DFT results

double perovskite strontium copper tellurate
functional: r²SCAN
shear modulus: 55 GPa
Young's modulus E: 145 GPa

Fe$_{8}$O$_{9}$ [P1, #1]
functional: r²SCAN+U
D$_{calc}$: 5.44 g/cm³
formation energy with respect to competing phases: 60 meV per atom

FeGeLiO$_{4}$ [Imma, #74]
functional: HSE06
ΔE$_{f}$: -1.8 eV/atom

As$_{2}$In$_{3}$LiS$_{2}$(001) slab [P$\bar{4}$m2, #115]
functional: r²SCAN+rVV10
remark: may be polar
specific surface energy: 1.0 J m-2

BN [P63/mmc]
functional: r²SCAN
shear modulus: 92 GPa
Young's modulus E: 224 GPa
measured: Young's modulus = 33.78 GPa (hexagonal, ceramic, 298 K, hot-pressed, perpendicular to pressing); BN (cubic, F-43m): shear modulus = 409 GPa

BPd$_{4}$ [C2/c, #15]
functional: r²SCAN
ΔE$_{f}$: -0.2 eV/atom

GeMgRh$_{2}$ [Fm$\bar{3}$m, #225]
functional: derived from r²SCAN and from the RPA on formation and cohesion (on r²SCAN's orbitals)
ΔE$_{f}$(RPA) − ΔE$_{f}$(DFT): 0.019 eV/atom

MnPt2Se6 [C2/m], (20-1) surface
functional: r²SCAN
VBM depth below vacuum: 5.7 eV

monochlorogermane [Cmc2$_{1}$, #36]
functional: rev-vdW-DF2
D$_{calc}$: 2.29 g/cm³
formation energy with respect to competing phases: 86 meV per atom

Ta8CN7 [Fm-3m]
functional: r²SCAN
compression modulus: 344 GPa

Hg$_{2}$S$_{2}$Se$_{2}$Si [C2, #5]
functional: r²SCAN+rVV10
shear modulus: 19 GPa
Young's modulus E: 50 GPa

Al$_{3}$FeMn$_{2}$ [P4/mmm, #123]
functional: r²SCAN
remark: the magnetic order is undecided
site magnetic moment (max.): 2.83 Bohr magnetons
saturation magnetization: 0.44 T
absolute value of the spin polarization at E$_{F}$: 7 %
energy of the lowest non-ferromagnetic order relative to the ferromagnetic state: -39 meV per magnetic atom

CuSc$_{3}$Si$_{3}$ [C2/m, #12]
functional: r²SCAN
D$_{calc}$: 3.95 g/cm³
formation energy with respect to competing phases: 13 meV per atom
atomisation energy per atom: 5.06 eV/atom
density of states at the Fermi level: 0.46 per eV per atom

HfO$_{4}$W [C2/m, #12]
functional: HSE06
calculated band-gap energy: 0.9 eV

O$_{4}$VW(110) slab [Pbcn, #60]
functional: r²SCAN
specific surface energy: 1.6 J m-2

Fe$_{15}$Re [Pm$\bar{3}$m, #221]
functional: r²SCAN
magnetic moment: 2.3 Bohr magnetons per atom

Cu$_{3}$RhTi$_{8}$ [P4/mmm, #123]
functional: r²SCAN
shear modulus: 66 GPa
Young's modulus E: 171 GPa

FeMgO$_{10}$Ti$_{4}$ [Amm2, #38]
functional: HSE06
magnetic moment: 0.0 Bohr magnetons per atom

As$_{2}$Gd$_{3}$Te [C2/m, #12]
functional: r²SCAN
ΔE$_{f}$: -1.7 eV/atom

Ag$_{2}$CdGeSe$_{2}$Te$_{2}$ [C2, #5]
functional: r²SCAN+rVV10
calculated band-gap energy: 0.5 eV

Ag$_{2}$BaS$_{4}$Si [I$\bar{4}$2m, #121]
functional: HSE06
calculated smallest valence-to-conduction band separation at the same k-point: 2.58 eV
measured: smallest direct gap = 2.7 eV (powder, diffuse reflectance)

In2AsP [P-4m2]
functional: r²SCAN
compression modulus: 63 GPa

RbZn4P3 [P4/mmm]
functional: DD-RSH-CAM with spin-orbit coupling
calculated smallest vertical gap relative to the band gap E$_{g}$, both from DD-RSH-CAM: 0.00 eV

GaAlSeS2 [Cmc21]
functional: AMSET (on r²SCAN's bands)
electron mobility (μ$_{e}$) of the cell's absorber: 102.5 cm²/(V s)
hole mobility in the cell: 28.5 cm²/(V s)

Ag$_{3}$F$_{14}$Hf$_{2}$(001) slab [C2/m, #12]
functional: r²SCAN
specific surface energy: 0.4 J m-2

CdS$_{3}$Si [Pc, #7]
functional: TASK
calculated band-gap energy: 3.6 eV

Ca$_{3}$NbO$_{6}$ [R$\bar{3}$, #148]
functional: r²SCAN
remark: the magnetic order is undecided
magnetic moment: 0.1 Bohr magnetons per atom

CrIn$_{4}$(411) slab [Im$\bar{3}$m, #229]
functional: r²SCAN
work function Φ: 4.0 eV

ScFeCo2 [R-3m]
functional: revTPSS
magnetic moment: 1.1 Bohr magnetons per atom

Heusler Co$_{2}$GeMn
functional: r²SCAN
magnetic moment: 1.3 Bohr magnetons per atom
measured: net moment = 1.25 μB/atom (at 5 K, by SQUID magnetometry, on a polycrystal)

Cu$_{2}$PbSSe$_{2}$ [Cmc2$_{1}$, #36]
functional: r²SCAN
ΔE$_{f}$: -0.3 eV/atom

Ag$_{3}$LaNi$_{4}$O$_{12}$(110) slab [Im$\bar{3}$, #204]
functional: r²SCAN
specific surface energy: 1.2 J m-2